Calculated properties

1. Mn3Rh2Pt in P-3m1, (10-10) surface, 11.1 Å film: vdW-DF2 magnetic moment per atom 2.14 Bohr magnetons per atom
2. (1 1 0)-oriented Zr3AuC surface in Cmcm, no. 63, 9.7 Å thick: DFT (PBEsol) D(E) averaged from about 0.2 eV below to about 0.2 eV above EF 0.730 states/eV per atom
3. copper aluminum diselenide (CuAlSe2) in P42/m, no. 84, (1 0 1) slab, 4.2 Å thick: HSE12 theoretical VBM–CBM gap 3.07 eV [experiment: bulk CuAlSe2 (I-42d): band gap 2.67 eV (direct)]
4. LaAg3Zn2 in P6/mmm, neutral Zn vacancy, 36-atom cell: optPBE-vdW D(E) averaged from about 0.4 eV below to about 0.4 eV above EF 0.603 states/eV per atom
5. CsVS2 in C2/c, (001) surface, 10.3 Å film: HSE06 hybrid DFT (remark: doubtful: this k-mesh is coarse for a metal) ionisation energy 4.92 eV
6. strontium germanate (SrGeO3) in Pm-3m, no. 221, Zr incorporated on the Sr sublattice, sublattice concentration 1/8: r2SCAN+SOC theoretical widest band gap in the vicinity of the Fermi level 1.511 eV, theoretical HOMO-LUMO energy gap ΔEHL 0.000 eV [experiment: undoped SrGeO3 (cubic perovskite, Pm-3m): band gap 2.8 eV]
7. FePt2Ni in P4/mmm, Cd substituting for Ni, 25% Cd: DFT (PBEsol) D(E) averaged from about 0.4 eV below to about 0.4 eV above EF 0.929 states/eV per atom, electron spin polarization in an energy window around EF -56.86 %, cell spin magnetic moment 17.54 Bohr magnetons, highest spin moment of any atom 3.173 Bohr magnetons
8. Zr2O in P-3m1, no. 164, N incorporated on the O sublattice, sublattice concentration 1/9: r2SCAN meta-GGA substitution energy 1.57 eV
9. Rh5Pt7 in C2/m, no. 12, Al incorporated on the Pt sublattice (next to 6 Pt and 6 Rh), sublattice concentration 1/21: optB88-vdW (remark: doubtful: it includes the strain energy of another functional's geometry) substitution energy -2.61 eV
10. Be3CdZn2Te6 in P3m1, no. 156, As incorporated on the Te sublattice (site 2 of 6), sublattice concentration 1/24: r2SCAN meta-GGA substitution energy 0.96 eV
11. Ti6In2N in P-3m1: HSE06 hybrid DFT D(E) averaged from about 0.4 eV below to about 0.4 eV above EF 0.737 states/eV per atom
12. (0 1 0)-oriented ordered Hg0.25Zn0.75Te surface in Cm, no. 8, 10.9 Å thick: HSE06 hybrid DFT theoretical VBM–CBM gap 2.02 eV